r²SCAN gives CuInSeS (Cc) a calculated band gap of 0.2 eV. Measurements on CuInSeS (alloy, I-42d) find a band gap of 1.2 eV. HSE12s gives the In$_3$Ti$_2$Hf$_3$ (10$\bar{1}$0) surface (No. 193) (t$_{film}$ = 14.2 Å) a calculated band gap of 0.0 eV. HSE predicts that the NiRhLaP$_2$ (100) surface (No. 129) (t$_{film}$ = 6.1 Å) has a calculated band gap of 0.0 eV. HSE03 predicts that the VCsCl$_6$ (010) surface (No. 12) (t$_{film}$ = 13.8 Å) has a calculated band gap of 1.7 eV. HSE gives AlGaMn (No. 38) a calculated band gap of 0.0 eV. HSE06+D3 gives a nanosheet of BiSb$_5$SeTe$_8$ (No. 8) (2-layer-thick film) a calculated band gap of 0.8 eV. HSE gives HgNa$_2$Se$_2$ (No. 139) a calculated band gap of 2.0 eV. r²SCAN predicts that half-Heusler BiNiZr has a calculated band gap of 0.0 eV. HSE gives W$_4$TaTi$_3$ (No. 35) a calculated band gap of 0.0 eV. LDA+SOC predicts that WTe$_2$ (No. 187) has a calculated band gap of 0.7 eV. In the lab, WTe2 (Pmn21) shows a band gap of 0.07 eV (nanostructure, 1 layer, micro-focus laser ARPES at 30-40 K). MVS gives CaBa$_2$SeO$_6$ (No. 225) a calculated band gap of 3.7 eV. HSE gives Y$_6$N$_5$F (No. 12) a calculated band gap of 0.0 eV. HSE12 gives the Zn$_6$Cu$_2$Mn (010) surface (No. 12) (t$_{film}$ = 3.8 Å) (remark: not the ground state) a calculated band gap of 0.0 eV. DD-r2SCANH gives Fr2Cs2CuBr3 (Cmmm) a calculated band gap of 3.7 eV. HSE gives the WTa$_2$TiN$_4$ (11$\bar{2}$0) surface (No. 156) (t$_{film}$ = 5.8 Å) a calculated band gap of 0.0 eV. GGA-PBEsol predicts that HfCu$_2$S$_2$Se (No. 12) has a calculated band gap of 0.5 eV. rVV10 gives Al$_2$Ru$_3$Ta (No. 123) a calculated band gap of 0.0 eV. r2SCAN+D3(BJ) gives the ordered In$_{0.5}$Ga$_{0.5}$P$_{0.5}$Sb$_{0.5}$ (11$\bar{2}$0) surface (No. 156) (t$_{film}$ = 4.2 Å) a calculated band gap of 1.6 eV. HISS predicts that MoSi2-type AlAu$_2$ has a calculated band gap of 0.0 eV. In the lab, AlAu2 (phase not stated) shows a band gap of 0 eV (metallic, no gap). MVS gives the (11-20) surface of AlSiCN (P3m1) (7.7 Å film) a calculated band gap of 2.6 eV. OFR2 gives CoZr$_2$Hf (No. 36) a calculated band gap of 0.0 eV. r²SCAN predicts that Zn$_4$RhY (No. 216) has a calculated band gap of 0.4 eV. HISS+SOC gives Pt$_4$HfS$_4$Se$_6$ (No. 8) a calculated band gap of 1.2 eV. optB86b-vdW gives the Al$_3$Ni$_2$Pd (101) surface (No. 123) (t$_{film}$ = 13.8 Å) a calculated band gap of 0.0 eV.